{"formula": "VFeRu2", "sg": "Fm-3m", "xc": "PBE", "volume [Å³/atom]": 13.4}
{"formula": "Ru2TaSi", "sg": "I4/mmm", "xc": "PBE", "volume [Å³/atom]": 14.4}
{"formula": "Ca3Mn2O7", "sg": "I4/mmm", "xc": "r2SCAN+U", "volume [Å³/atom]": 11.0, "experiment": "Ca3Mn2O7 (Cmcm): volume 11.21 Å³/atom (diffraction)"}
{"formula": "sodium tetrathiotantalate", "sg": "Cmc2_1", "xc": "PBE", "volume [Å³/atom]": 23.9}
{"formula": "AgCuS4", "sg": "P2_1/c", "xc": "PBE", "volume [Å³/atom]": 18.2}
{"formula": "Ca2Ni3Si8", "sg": "Amm2", "xc": "r2SCAN", "volume [Å³/atom]": 15.7}
{"formula": "OsC3O3I3", "sg": "P-1", "xc": "r2SCAN+D3", "volume [Å³/atom]": 24.4}
{"formula": "Ti2O3F2", "sg": "Pbam", "xc": "r2SCAN+rVV10", "volume [Å³/atom]": 11.6}
{"formula": "NaVN2", "sg": "P4/nmm", "xc": "r2SCAN", "volume [Å³/atom]": 12.6}
{"formula": "NaOH·4H2O", "sg": "Amm2", "xc": "r2SCAN+rVV10", "volume [Å³/atom]": 8.2}
{"formula": "Sr2RuSi3", "sg": "Fmmm", "xc": "PBE", "volume [Å³/atom]": 23.5}
{"formula": "Cu3PSe3S", "sg": "Pmn2_1", "xc": "r2SCAN+D3", "volume [Å³/atom]": 19.1}
{"formula": "TiFeAs", "sg": "P4/nmm", "xc": "r2SCAN+rVV10", "volume [Å³/atom]": 14.2}
{"formula": "cubic lead manganite", "xc": "r2SCAN", "volume [Å³/atom]": 11.2}
{"formula": "barium digermanide", "sg": "P4_332", "xc": "r2SCAN", "volume [Å³/atom]": 27.9, "experiment": "BaGe2 (I41/amd): volume 27.93 Å³/atom (diffraction)"}
{"formula": "ZnCrO4", "sg": "Cmcm", "xc": "r2SCAN", "volume [Å³/atom]": 11.9}
{"formula": "Ca3Be2Si2B12", "sg": "I4/mmm", "xc": "r2SCAN", "volume [Å³/atom]": 11.5}
{"formula": "MnTcBr4Cl2", "sg": "C2", "xc": "r2SCAN+U", "volume [Å³/atom]": 28.8}
{"formula": "Mn5Co3As4", "sg": "Pm", "xc": "r2SCAN", "volume [Å³/atom]": 14.0}
{"formula": "GdZnAlGe2", "sg": "P3m1", "xc": "r2SCAN", "volume [Å³/atom]": 20.7}
{"formula": "lithium orthotellurate", "sg": "R-3", "xc": "PBE", "volume [Å³/atom]": 10.6, "experiment": "volume 9.70 Å³/atom (diffraction)"}
{"formula": "CdBePN3", "sg": "Cc", "xc": "HSEsol", "volume [Å³/atom]": 9.7}
{"formula": "LuThTaO6", "sg": "P-1", "xc": "r2SCAN", "volume [Å³/atom]": 12.9}
{"formula": "Cs2CaCoO4", "sg": "I-4", "xc": "r2SCAN+U", "volume [Å³/atom]": 20.5}
{"formula": "Pd2CdAs", "sg": "Cmcm", "xc": "r2SCAN", "volume [Å³/atom]": 17.3}
{"formula": "Mg3PCl3", "sg": "Pm-3m", "xc": "r2SCAN", "volume [Å³/atom]": 20.2}
{"formula": "beta-beryllia", "xc": "r2SCAN", "volume [Å³/atom]": 7.1, "experiment": "volume 6.97 Å³/atom (diffraction)"}
{"formula": "MnRuRhGe", "sg": "P4/nmm", "xc": "r2SCAN", "volume [Å³/atom]": 13.5}
{"formula": "Hf3Ta2Si3N", "sg": "P6_3/mcm", "xc": "r2SCAN", "volume [Å³/atom]": 15.3}
{"formula": "Ra2BaBr6", "sg": "I4/mmm", "xc": "r2SCAN+rVV10", "volume [Å³/atom]": 39.3}
{"formula": "ZnSiO3", "sg": "Cc", "case": "no spin", "xc": "r2SCAN", "volume [Å³/atom]": 13.3, "experiment": "ZnSiO3 (C2/c): volume 11.05 Å³/atom (diffraction)"}
{"formula": "KNO", "sg": "P-1", "xc": "r2SCANh", "volume [Å³/atom]": 15.7}